WC predicts that the (100) surface of C54 TiGe2 [Fddd] (6.3 Å film) has a theoretical bandgap of 0.0 eV. When bulk TiGe2 (Fddd) is measured, the band gap is 0 eV (metallic, no gap).
DFT (PBE) predicts that m-zirconium oxide(001) (8.0 Å thick) has a theoretical bandgap of 3.9 eV. As measured, bulk ZrO2 (P21/c) has a band gap of 5.5 eV.
PBE0@PBE predicts that the (100) surface of SnGeO4 [Cmmm] (9.8 Å film) has a theoretical bandgap of 2.7 eV.
PBE0@PBE predicts that 4H-carborundum(10-10) (5.3 Å layer with hydrogen surface passivation) has a theoretical bandgap of 4.9 eV. Experimentally, bulk SiC (4H, P63mc) has a band gap of 3.3 eV (indirect).
PBE+D4 predicts that the (110) surface of Rb2BrI [P4/mmm] (7.1 Å film) has a theoretical bandgap of 4.1 eV.
PBE0@PBE predicts that ordered Ga0.5Al0.5As(010) [Pmc21] (6.9 Å thick) has a theoretical bandgap of 2.7 eV.
optB88-vdW gives zinc-blende GaP [F-43m] a theoretical bandgap of 1.3 eV. In the lab, it shows a band gap of 2.25 eV (p-type).
DFT (PBE) predicts that Rb2LiAu3 [P-3m1] has a theoretical bandgap of 0.3 eV.